SiO2 (silicon(IV) oxide) (No. 141) by MACE-MPA-0 (machine-learned potential) => energy relative to the P1 structure 226.2 meV/atom
Ti3P2S3 (No. 189), -0.5% biaxial strain parallel to (0001) by GGA-PBE => calculated band gap 0.00 eV
Zr3TiO8 (C222), -2.25% biaxial strain in the (100) plane by r2SCANh => calculated band gap 4.18 eV
Ti2NbN3 (No. 139), +1.2% biaxial strain parallel to (001) by GGA-PBE => density of states within about 0.2 eV of the Fermi level 0.441 states/eV per atom
Sr2CrGaO5 (No. 46) by r²SCAN => largest spin moment on one atom 2.810 μB
CoCu (R-3m) by DFT-LDA => density of states within about 0.2 eV of the Fermi level 1.080 states/eV per atom, mean Fermi velocity 3.182 10⁵ m/s, spin polarisation near the Fermi level -62.77 %, largest spin moment on one atom 1.456 μB
TiAs (Fm-3m), -1.5% biaxial strain in the (001) plane by WC => calculated band gap 0.00 eV [experiment: unstrained TiAs (P63/mmc): band gap = 0 eV (metallic, no gap)]
rock-salt VC (Fm-3m) by GGA-PBE => elastic constant C44 186.9 GPa, Poisson's ratio (Hill average) 0.222, longitudinal speed of sound in a polycrystal 10.09 km/s, transverse speed of sound in a polycrystal 6.028 km/s, elastic Debye temperature 954.3 K [experiment: Poisson's ratio = 0.22 (cubic)]
ilmenite-type zinc metasilicate by PET-MAD-S 1.6 (machine-learned potential) (remark: without LO-TO splitting) => top optical phonon 791 cm⁻¹
Ca2VPtO6 (No. 12) by PET-OMat-S (machine-learned potential) => volume 11.5 Å³ per atom
YTaIBr7 (P1) by PBE+D3(BJ) => volume 33.6 Å³ per atom
B1 potassium iodide by GW (G₀W₀@PBE) => calculated band gap 6.16 eV [experiment: optical gap = 5.8 eV (lowest absorption peak)]
HgGeNAs (No. 156), same cell size and shape as HgSiNAs by GGA-PBE (remark: without LO-TO splitting) => top optical phonon 666 cm⁻¹
MnAuAl4 (I422), +0.75% uniaxial strain along [001] by GGA-PBE => net moment 0.36 μB per atom
Cd5SeTe4 (I-4) by PET-OMat-S+D3(BJ) (machine-learned potential) => lowest optical phonon at the zone centre (negative if imaginary) 36.76 cm⁻¹
RuCo2Ni2Si10 (R-3m), +2% biaxial strain in the (0001) plane by GGA-PBEsol => volume 13.4 Å³ per atom
Hf2HgN2 (No. 99), same cell size and shape as Ti2HgN2 by GGA-PBE => mean distance to the nearest neighbour 2.128 Å, mean distance from the Hf site to its 4 nearest neighbours 2.092 Å
Nb2CSi (No. 59), same cell size and shape as Hf2CSi by r²SCAN => density of states within about 0.2 eV of the Fermi level 0.492 states/eV per atom
CoRhAs (No. 189), at 2 gigapascals by GGA-PBEsol => net moment 0.37 μB per atom
ordered W0.5Mo0.5N (No. 156), +3% biaxial strain in (10-10), no Poisson relaxation by r²SCAN (remark: doubtful: the k-mesh, or the interpolation on it, may be too coarse) => mean Fermi velocity 3.380 10⁵ m/s
Nb2WVO8 (No. 35), -1.5% biaxial strain parallel to (001) by LAK => density of states within about 0.4 eV of the Fermi level 0.231 states/eV per atom, spin polarisation near the Fermi level 37.97 %, largest spin moment on one atom 2.037 μB
SrTiO3 (P4mm) by GGA-PBEsol => volume 11.8 Å³ per atom [experiment: SrTiO3 (Pm-3m): volume = 11.85 Å³/atom (diffraction)]
In3NPAs (No. 156) by GGA-PBEsol => energy of formation 0.04 eV per atom
BaSrRu2O6 (No. 123), uniaxially strained by +1% along [110] by GGA-PBE => mean transverse strain -0.276 %